{"compound": "CaMgAu2", "system": "(10-10) film, about 9 Å thick (on the ordered crystal's own axes), with Pd for the outermost Au", "method": "HSE", "theoretical Eg [eV]": 0.00}
{"compound": "MoZn3", "space_group": "P63/mmc, #194", "method": "GGA-PBEsol", "volume per atom [A^3/atom]": 13.8}
{"compound": "Ga6As4PSb", "space_group": "P1, #1", "method": "PBE0", "remark": "doubtful: it includes the strain energy of another functional's geometry", "mixing energy relative to Ga6P5Sb and Ga6As5Sb in the Cm structure [meV atom⁻¹]": 7.820}
{"compound": "TaNbW4Mo2", "space_group": "P-4m2", "system": "neutral B interstitial, 32-atom cell, from the pure elements", "method": "r2SCAN+SOC", "remark": "doubtful: it includes the strain energy of another functional's geometry", "defect formation energy [eV]": 1.82}
{"compound": "Ga3Al2N5", "space_group": "Imm2", "method": "HSEsol", "theoretical largest gap near EF [eV]": 3.848, "theoretical E_gap (HOMO-LUMO) [eV]": 3.848, "lab value": "Al0.4Ga0.6N (alloy, wurtzite, P63mc): band gap = 4.22 eV (film, 295 K, optical transmission)"}
{"compound": "Ba2PdAg3Ga4", "space_group": "P-4m2", "method": "HSE", "volume per atom [A^3/atom]": 23.5}
{"compound": "PdAu6Sn", "space_group": "P-6m2, #187", "method": "AM05", "D(E) averaged from about 0.4 eV below to about 0.4 eV above EF [states/eV per atom]": 0.318}
{"compound": "InGa3N4", "space_group": "Pmm2, #25", "system": "C on the N site (next to 2 Ga and 2 In), 1 in 16", "method": "GGA-PBEsol", "ΔE_sub [eV]": 3.31}
{"compound": "InGaWO6", "space_group": "P-421m", "system": "(100) surface, 9.4 Å film", "method": "r2SCAN+rVV10", "theoretical minimum vertical band gap [eV]": 2.073}
{"compound": "MgCu2Zn10", "space_group": "P-1, #2", "system": "Pt on the Cu site (site 2 of 2), 1 in 4", "method": "BEEF-vdW", "remark": "doubtful: it includes the strain energy of another functional's geometry", "ΔE_sub [eV]": -1.17}
{"compound": "In4GaP3As2", "space_group": "Imm2, #44", "system": "(100) slab, 8.3 Å film", "method": "r²SCAN", "IP [eV]": 5.36}
{"compound": "Cs2TiBr5I", "space_group": "I4mm, #107", "method": "SCAN0", "theoretical largest gap near EF [eV]": 3.191, "theoretical E_gap (HOMO-LUMO) [eV]": 3.191}
{"compound": "Ga5AlSb6", "space_group": "Pmm2", "system": "Sn substituting for Ga (site 2 of 3), 1 in 10", "method": "r2SCAN+D3(BJ)-ATM", "remark": "doubtful", "ΔE_sub [eV]": 1.07}
{"compound": "Li4CuNCl2", "space_group": "Immm, #71", "system": "(100) slab, 3.6 Å film", "method": "r2SCAN+D3(BJ)", "surface energy [J/m²]": 0.89}
{"compound": "Hf2Ni2Zn3", "space_group": "C2/m, #12", "system": "(100) slab, 12.3 Å film", "method": "HSE", "workfunction [eV]": 3.73}
{"compound": "tetragonal BaTiO3", "system": "Sr on the Ba site, 25% Sr", "method": "HSE", "theoretical largest gap near EF [eV]": 3.380, "theoretical E_gap (HOMO-LUMO) [eV]": 3.380, "lab value": "undoped BaTiO3 (tetragonal, P4mm): band gap = 3.2 eV"}
{"compound": "BaCu2P2", "space_group": "Cmme", "system": "Te substituting for P (4-fold site), 1 in 12", "method": "r²SCAN", "ΔE_sub [eV]": 0.35}
{"compound": "Pd4CoNi3Ge4", "space_group": "I-42m", "method": "SevenNet-l3i5 (machine-learned potential)", "bulk modulus B0 [GPa]": 168}
{"compound": "inverse Heusler Fe2CoGe", "method": "r2SCAN+rVV10", "D(E) averaged from about 0.2 eV below to about 0.2 eV above EF [states/eV per atom]": 0.646, "average Fermi velocity [10⁵ m/s]": 3.709, "spin polarisation of the electronic states near the Fermi level [%]": -36.42, "largest atomic spin magnetic moment [μB]": 2.845}
{"compound": "NiPdAl2Pb2", "space_group": "P-4m2, #115", "method": "r²SCAN", "D(E) averaged from about 0.4 eV below to about 0.4 eV above EF [states/eV per atom]": 0.316, "mixing energy relative to NiAlPb and PdAlPb in the F-43m structure [meV atom⁻¹]": 1.860}
{"compound": "La2Zn3AlGe4", "space_group": "P-4m2, #115", "system": "Cd on the Zn site (5-fold site), 16.7% Cd", "method": "HSE", "remark": "doubtful", "D(E) averaged from about 0.4 eV below to about 0.4 eV above EF [states/eV per atom]": 0.347}
{"compound": "Hf2Rh2Au", "space_group": "P4/mbm, #127", "system": "(100) slab, 7.4 Å film", "method": "GGA-PBEsol", "surface energy [J/m²]": 2.02}
{"compound": "BaAs3", "space_group": "P21/c, #14", "method": "HSE", "theoretical minimum vertical band gap [eV]": 1.847}
{"compound": "Co3GaC", "space_group": "Pm-3m", "system": "Si substituting for Ga, 1 in 7", "method": "r²SCAN", "a [angstrom]": 3.692, "average distance from the dopant site to its 12 nearest neighbors [angstrom]": 2.550, "atomic volume change ΔΩ/Ω0 [%]": -0.251}
{"compound": "Ca4Mg4SiGe3", "space_group": "I4mm", "method": "GGA-PBEsol", "E_f [eV per atom]": -0.54}
{"compound": "Ta2V4RhNi", "space_group": "Pm, #6", "method": "r²SCAN", "E_f [eV per atom]": -0.21}
{"compound": "hexagonal Pu2O3", "method": "GGA-PBEsol", "a [angstrom]": 3.723, "c [angstrom]": 5.834, "D_calc [g/cm³]": 12.71, "average nearest-neighbor distance ⟨dNN⟩ [angstrom]": 2.318, "shortest interatomic distance [angstrom]": 2.255, "lab value": "a = 3.841, c = 5.958 Å (β, hexagonal), density = 11.47 g/cm³ (β, hexagonal)"}
{"compound": "Cd4Hg3SeTe6", "space_group": "P1, #1", "method": "N12", "theoretical E_gap (HOMO-LUMO) [eV]": 0.029}
{"compound": "MgScNi", "space_group": "P4/mmm, #123", "system": "(110) slab, 9.0 Å film", "method": "LDA", "D(E) averaged from about 0.2 eV below to about 0.2 eV above EF [states/eV per atom]": 0.753}
{"compound": "Ga4BP4Sb", "space_group": "R3m, #160", "method": "HSE", "D(E) averaged from about 0.2 eV below to about 0.2 eV above EF [states/eV per atom]": 0.040}
{"compound": "La2Pd6P", "system": "(0001) film, about 11 Å thick (on the ordered crystal's own axes)", "method": "GGA-PBEsol", "a [angstrom]": 5.740, "average nearest-neighbor distance ⟨dNN⟩ [angstrom]": 2.489, "separation of the outermost nuclei along the surface normal [angstrom]": 8.787}
{"compound": "PrAu2In", "space_group": "Fm-3m, #225", "system": "(110) slab, 5.0 Å film", "method": "r²SCAN", "D(E) averaged from about 0.2 eV below to about 0.2 eV above EF [states/eV per atom]": 1.075, "spin polarisation of the electronic states near the Fermi level [%]": 60.41, "largest atomic spin magnetic moment [μB]": 2.242}